Calculated properties

| Formula | Space group | Theory | Average volume per atom [Å3/atom] | measured |
|---|---|---|---|---|
| orthorhombic K2Te2 | Pbam | r2SCAN+rVV10 | 34.9 | K2Te2 (P63/mmc): volume = 42.70 Å³/atom (diffraction) |